First-principles data

According to G₀W₀@HSE06, rock-salt manganous oxide (start: HSE06) has a band gap by G0W0 from HSE06 of 3.73 eV, a least direct gap within one spin by G0W0 from HSE06 of 4.34 eV, a splitting of the conduction edge between the spins by G0W0 from HSE06 of 0.00 eV and a splitting of the valence edge between the spins by G0W0 from HSE06 of 0.00 eV. When it is measured, the band gap is 4.1 eV (powder, O K-edge x-ray emission and absorption). At the r2SCAN level, Li₂GeIrO₆ in Pnn2, No. 34 shows a largest atomic moment of 1.02 μB, a magnetisation of 0.00 T and a lead of parallel spins over the best other order of -83 meV per magnetic atom. At the PBE level, Pt₂NiAl in P4/mmm, No. 123 shows a net magnetic moment of 0.17 μB/atom. According to r2SCAN, CaPtSn in Pnma has a formation energy of -1.00 eV/atom. According to r2SCAN, germanium diphosphide in Pnma, No. 62 has a net magnetic moment of 0.00 μB/atom. At the r2SCAN level, HgFeF₅ in Immm, No. 71 shows a density of 5.52 g/cm³, an energy above competing phases of 35 meV/atom and a cohesive energy of 3.51 eV/atom. According to r2SCAN+rVV10, Gd₈Fe₈Br₃ in P3m1, No. 156 has a volume of 22.8 Å³/atom. At the r2SCAN level, oxovanadium(IV) hydroxide in C2/c, No. 15 shows a largest atomic moment of 0.71 μB, a magnetisation of 0.00 T and a lead of parallel spins over the best other order of -2 meV per magnetic atom.